V4SiTe4S4 in F-43m; DFT (r2SCAN); ΔEf -0.78 eV/atom
Sr2NiRh2 in #64; DFT (PBEsol); ΔEf -0.13 eV/atom
Ni2HfSb in P63/mmc; DFT (r2SCAN); bulk modulus B0 165 GPa
Ga2AlN3 in Cmc21; DFT (r2SCAN); bulk modulus B0 202 GPa
bismuthinite (bismuth sulphide) in #62, light: 520, lifetime: 1, gap: HSE06, bands: semilocal; a photovoltaic cell's simulation (drift-diffusion, with HSE06's gap and AMSET on r2SCAN's bands); PCE under a 520 nm laser 36.7 %; open-circuit voltage (VOC) at a laser wavelength of 520 nm 1.06 V; zero-bias spectral responsivity (SR) at a laser wavelength of 520 nm 415 mA/W; fill factor under 520 nm laser illumination 83 %
CaCo2Si2 in #139; DFT (r2SCAN); average volume per atom 14.8 Å3/atom
K2Ag2HfTe4 in #21; r2SCAN+rVV10; density 5.50 g cm⁻³; energy above the convex hull of competing phases 16 meV/atom; cohesion energy 3.60 eV/atom
Fe2CoAl2B2 in #65; DFT (r2SCAN) (remark: the magnetic order is undecided); magnetization M 0.00 μ_B/atom
α-PbO2-type GeO2 in Pbcn; AFQMC on cohesion (against r2SCAN); AFQMC correction to E_coh 0.04 eV/atom
CsCl-type IrGa, compare: structure; DFT (PBEsol); V0 (PBEsol) 13.77 Å3/atom; PBEsol formation energy -0.399 eV/atom [lab value: volume = 13.55 Å³/atom (diffraction), formation enthalpy = -0.4488 eV/atom (298 K, direct synthesis calorimetry)]
Nb6Fe7 in #166; DFT (PBEsol); ΔEf -0.15 eV/atom
TiTe4 in #124; r2SCAN+rVV10; magnetization M 0.00 μ_B/atom
cubic potassium hexachlorotellurate(IV); hybrid DFT (HSE06); calculated Eg 3.11 eV
Ir4ZnB3 in #47; the RPA on formation and cohesion (on r2SCAN's orbitals); cohesive energy E_coh from ACFDT-RPA 6.11 eV/atom; ACFDT-RPA formation energy -0.246 eV/atom
La4MgMo2O12 in R-3; r2SCAN+U; ΔEf -3.14 eV/atom
chromium(III) tantalate in #109; DFT (r2SCAN); shear modulus 115 GPa; Young's modulus of elasticity 296 GPa [lab value: CrTaO4 (alloy, P42/mnm): shear modulus = 107 GPa, Young's modulus = 268 GPa]
V7W2Mo2 in #12; DFT (r2SCAN); density 9.77 g cm⁻³; energy above the convex hull of competing phases 5 meV/atom; cohesion energy 5.53 eV/atom; total DOS at the Fermi energy 0.97 per eV per atom
ScZr3N4 in #221; DFT (PBEsol); average volume per atom 11.6 Å3/atom
Ca2Zn3Sn6 in #63; DFT (r2SCAN); magnetization M 0.00 μ_B/atom
HfAl2 in #141; DFT (r2SCAN); average volume per atom 17.4 Å3/atom
ZrMoN2 in #123; DFT (r2SCAN); shear modulus 125 GPa; Young's modulus of elasticity 322 GPa
CuGaTeS in Cc; hybrid DFT (HSE06); calculated Eg^dir 1.69 eV
CsSb2S4 in #2; DFT (r2SCAN); average volume per atom 29.9 Å3/atom
NiVO4 in C2/c; hybrid DFT (HSE06); average volume per atom 11.2 Å3/atom
TiTa2B4 in Immm; r2SCAN, harmonic; lowest zone-centre optical mode frequency calculated with r2SCAN (negative if imaginary) 154 cm⁻¹; frequency of the top phonon branch at Γ at the r2SCAN level, ignoring LO-TO splitting 863 cm⁻¹; r2SCAN frequency of the softest cell-doubling mode (imaginary shown as negative) 93 cm⁻¹; wavenumber of the largest imaginary mode at the r²SCAN level (written as negative, 0 if absent) 0 cm⁻¹; highest r2SCAN phonon frequency 874 cm⁻¹; centre of gravity of the r²SCAN vibrational density of states 449 cm⁻¹
Nb2Fe3Co in P63/mmc; DFT (r2SCAN); magnetization M 1.48 μ_B/atom
alpha-Fe6Ga5; DFT (r2SCAN); largest site-resolved magnetic moment 2.74 μB; spontaneous magnetization 1.20 T; spin polarization ratio at the Fermi energy (absolute value) 42 %; energetic preference for ferromagnetism over the lowest-lying alternative ordering 83 meV per magnetic atom
double perovskite Ba2MnMoO6 in #225; r2SCAN+U; density 6.28 g cm⁻³; energy above the convex hull of competing phases -37 meV/atom
SrZnSnSe4 in #40; hybrid DFT (HSE06); calculated Eg 2.69 eV [lab value: SrZnSnSe4 (orthorhombic): band gap = 2.14 eV]
La3BiO7 in Cmcm; hybrid DFT (HSE06); calculated Eg^dir 2.99 eV
SrV4O9 in #85; DFT (r2SCAN); density 3.89 g cm⁻³; energy above the convex hull of competing phases 30 meV/atom; cohesion energy 6.07 eV/atom
Ti3Ni3Zn2Ga in #38; PBEsol+DMFT at 600 K with a fixed double counting, paramagnetic; DMFT spectral gap in the paramagnetic state 0.0 eV; correlation-induced mass enhancement calculated with DMFT 1.21; DMFT Sommerfeld coefficient per mole of formula units 14.8 mJ/(mol K²); largest DMFT instantaneous on-site magnetic moment (z component) 1.66 μB; max. long-lived local moment mz (DMFT, PM phase) 0.19 μB